First-principles data

LDA gives ordered Cd0.5Hg0.5S [P3m1] (+1.5% equibiaxial strain in (0001), other strain components zero) (remark: without LO-TO splitting) a highest-frequency Γ mode without LO–TO splitting of 296 cm-1.
MACE-MPA-0 (machine-learned potential) predicts that Ti2SnHfO8 [P2] (remark: without LO-TO splitting) has a highest-frequency Γ mode without LO–TO splitting of 753 cm-1.
PBEsol gives ordered GaP0.8As0.2 [I-4] (remark: without LO-TO splitting) a highest-frequency Γ mode without LO–TO splitting of 382 cm-1.
r²SCAN predicts that B2 RbBr (under uniaxial strain of +2.25% in the [110] direction, other dimensions fixed) (remark: without LO-TO splitting) has a highest-frequency Γ mode without LO–TO splitting of 80 cm-1. In experiments on RbBr (Fm-3m), the highest zone-centre phonon is 88 cm⁻¹ (film, far-infrared transmission).
EAM (force field) predicts that Pd3Co5Fe2 [P3m1] (remark: without LO-TO splitting) has a highest-frequency Γ mode without LO–TO splitting of 302 cm-1.
Tersoff (force field) gives ordered Ge0.625Si0.375 [P3m1] (+1.5% equibiaxial strain in (0001), other strain components zero) (remark: without LO-TO splitting) a highest-frequency Γ mode without LO–TO splitting of 426 cm-1.
PBEsol gives TaGe [F-43m] (4 GPa) (remark: without LO-TO splitting) a highest-frequency Γ mode without LO–TO splitting of 257 cm-1.
r²SCAN gives CdZnSe2 [P3m1] (remark: without LO-TO splitting) a highest-frequency Γ mode without LO–TO splitting of 208 cm-1.
PBEsol gives TiPbLa2O6 [R-3] (remark: without LO-TO splitting) a highest-frequency Γ mode without LO–TO splitting of 641 cm-1.
MACE-MPA-0 (machine-learned potential) predicts that NiPt5Ge2Si [Pm] (remark: without LO-TO splitting) has a highest-frequency Γ mode without LO–TO splitting of 373 cm-1.
PBEsol predicts that ordered Mg0.75Zn0.25O [Pmmm] (-1% uniaxial strain parallel to [100]) (remark: without LO-TO splitting) has a highest-frequency Γ mode without LO–TO splitting of 572 cm-1.
PBEsol gives Pb3SnS4 [Cmmm] (remark: without LO-TO splitting) a highest-frequency Γ mode without LO–TO splitting of 241 cm-1.
MACE-MPA-0 (machine-learned potential) gives GaDyO3 [R3c] (remark: without LO-TO splitting) a highest-frequency Γ mode without LO–TO splitting of 643 cm-1.
PBEsol predicts that GaIn2PAs2 [P3m1] (+3% uniaxial strain parallel to [0001]) (remark: without LO-TO splitting) has a highest-frequency Γ mode without LO–TO splitting of 302 cm-1.
PBEsol gives Cd3F2Br2Cl2 [Fmmm] (+2% uniaxial strain parallel to [010]) (remark: without LO-TO splitting) a highest-frequency Γ mode without LO–TO splitting of 484 cm-1.
SevenNet-l3i5+D3(BJ) (machine-learned potential) gives ordered Al0.5In0.5GaO3 [P-3m1] (remark: without LO-TO splitting) a highest-frequency Γ mode without LO–TO splitting of 653 cm-1.